First-principles data

Q: What does DFT (r2SCAN) give for AgGa₂LiS₄ (I4̄2m) (biaxial ε∥ = +2.4%, (001) plane)?
A: The cell volume per atom is 21.0 Å^3/atom.

Task: estimate the HSE12 result for Ag₂CdSSe₃Si (Cm) (biaxial ε∥ = +1%, (001) plane).
Answer: calculated bandgap energy 1.77 eV

Task: estimate the SevenNet-l3i5 (machine-learned potential) result for ordered Fe₂Sb₀.₅As₀.₅ (Imma) (remark: doubtful: it relaxed to a cell whose proportions differ from the given one's by over 8%).
Answer: highest zone-center phonon frequency of the computed cell 269.1 cm^-1 and E_mix (ref. Fe₂As and Fe₂Sb, both P4/nmm) 8.237 meV atom⁻¹

Task: estimate the DFT (r2SCAN) result for Ge₄Pt₃Si (R3m).
Answer: mass per unit volume 9.640 g/cm3, mean nearest-neighbor separation 2.465 Å, unit-cell edge length a 4.107 Å, lattice parameter c 31.97 Å and Pt-site bond length averaged over the 4 nearest neighbours 2.520 Å

Q: What does optB86b-vdW give for H₆Mg₂Sr (P4/mmm) (remark: without LO-TO splitting)?
A: The top zone-centre optical mode is 1772 cm^-1.

Q: What does SevenNet-0 (machine-learned potential) give for LuNbO4 (F-43m)?
A: The longitudinal wave velocity of the polycrystalline aggregate is 5.137 km/s, the transverse wave speed cT in a polycrystalline solid is 1.782 km/s and the Debye temperature from elastic wave velocities is 190.9 K.

Task: estimate the DFT-PBEsol result for Ca2OTe (P4/nmm).
Answer: elastic tensor component C33 104.3 GPa, elastic tensor component C44 19.88 GPa and ν_VRH 0.342

Task: estimate the DFT-PBEsol result for CuGa₂LiS₂Se₂ (C2).
Answer: cell volume per atom 20.4 Å^3/atom

Task: estimate the hybrid DFT (HSE06) result for GaMgYZn₂ (I4̄m2).
Answer: DOS within ~0.2 eV of EF 0.408 states/eV per atom

Task: estimate the hybrid DFT (HSE06) result for AgAu₃Br₃I (Cm).
Answer: frequency of the lowest Γ-point optical mode (negative values denote imaginary frequencies) 14.60 cm^-1

Task: estimate the AM05 result for YTiIr2Al (I-4m2).
Answer: DOS within ~0.2 eV of EF 0.748 states/eV per atom

Task: estimate the hybrid DFT (HSE06) result for GaHf₃Ni₆Zn₂ (Immm).
Answer: formation enthalpy -0.46 eV/atom

Q: What does DFT (r2SCAN) give for ordered In₀.₅Al₀.₅P₀.₂₅As₀.₇₅ (P4̄m2) (biaxial ε∥ = -1%, (110) plane) (remark: without LO-TO splitting)?
A: The top zone-centre optical mode is 376 cm^-1.

Q: What does DFT (LDA) give for COS (R3m) (at 3 GPa) (remark: without LO-TO splitting)?
A: The top zone-centre optical mode is 2028 cm^-1.
Experiment gives COS (R3m) a highest zone-centre phonon of 2004 cm⁻¹ (film, 65 K, infrared transmission at normal incidence).

Task: estimate the PET-MAD-S 1.6 (machine-learned potential) result for Ca₂InPt (P4/mmm).
Answer: formation enthalpy -0.75 eV/atom

Q: What does DFT (r2SCAN) give for rubidium hexafluorotungstate(V) (R3̄) (constrained to the RbCrF₆ lattice) (remark: doubtful: the cells may be in different spin or electronic states, so their differences needn't come from the stated change)?
A: The frequency of the lowest Γ-point optical mode (negative values denote imaginary frequencies) is 90.08 cm^-1.